hexagonal SrNiO3 (space group P63/mmc) | r²SCAN+U | atomic volume 11.9 Å³/atom
Bi$_2$SnS$_4$ (space group R$\bar{3}$m, rhombohedral) | r2SCAN | atomic volume 26.6 Å³/atom
Mg2Rh3Be (space group Cmmm) | r2SCAN | atomic volume 13.4 Å³/atom
VMoMn$_2$Si$_2$ (space group P$\bar{6}$2m, hexagonal) | r2SCAN | atomic volume 13.1 Å³/atom
La$_8$Ti$_3$W$_{13}$O$_{51}$ (space group P3m1, trigonal) | r2SCAN | atomic volume 13.1 Å³/atom
Rb3Y2ScSe6 (space group C2/m) | r2SCAN | atomic volume 29.7 Å³/atom
ZnGa$_2$SnP$_4$ (space group P$\bar{4}$2m, tetragonal) | r2SCAN | atomic volume 21.4 Å³/atom
NaCu3TiSe4 (space group P-43m) | HSE06 | atomic volume 22.9 Å³/atom
CaHg$_2$Sb$_2$ (space group I4$_1$/amd, tetragonal) | r2SCAN | atomic volume 32.5 Å³/atom
KNaCu6S4 (space group C2/m) | r²SCAN+rVV10 | atomic volume 16.7 Å³/atom
SnSe (space group R$\bar{3}$m, rhombohedral) | HSE06+D3 | atomic volume 26.8 Å³/atom; vs observed: SnSe (Fm-3m): volume = 27.27 Å³/atom (diffraction)
AgGeTe3 (space group R3m) | r²SCAN+D4 | atomic volume 26.0 Å³/atom
V$_2$RuSi (space group P4$_1$22, tetragonal) | r2SCAN | atomic volume 12.7 Å³/atom
Ti2WRe (space group Fm-3m) | PBEsol | atomic volume 15.0 Å³/atom
Ca$_2$SnTeO$_7$ (space group Imma, orthorhombic) | HSE06 | atomic volume 12.8 Å³/atom
SbSiSe3 (space group P21/c) | HSE06+D3 | atomic volume 24.3 Å³/atom
Al$_2$WN$_4$ (space group I$\bar{4}$2d, tetragonal) | r2SCAN | atomic volume 11.9 Å³/atom
Rh$_2$Pt (space group Immm, orthorhombic) | r2SCAN | atomic volume 14.2 Å³/atom
Sr$_3$LaBi$_3$ (space group R3c, rhombohedral) | r²SCAN+rVV10 | atomic volume 36.3 Å³/atom
LiSrO (space group P4/nmm, tetragonal) | r2SCAN | atomic volume 18.2 Å³/atom
LaCoGe (space group P$\bar{6}$2m, hexagonal) | r2SCAN | atomic volume 21.5 Å³/atom; vs observed: LaCoGe (P4/nmm): volume = 20.60 Å³/atom (diffraction)
NaCa2Y2AsS4 (space group C2/m) | r²SCAN+rVV10 | atomic volume 23.0 Å³/atom
RbPrCdSe3 (space group Cmcm) | r²SCAN+rVV10 | atomic volume 31.1 Å³/atom
TiTaO3N (space group P212121) | r2SCAN | atomic volume 9.8 Å³/atom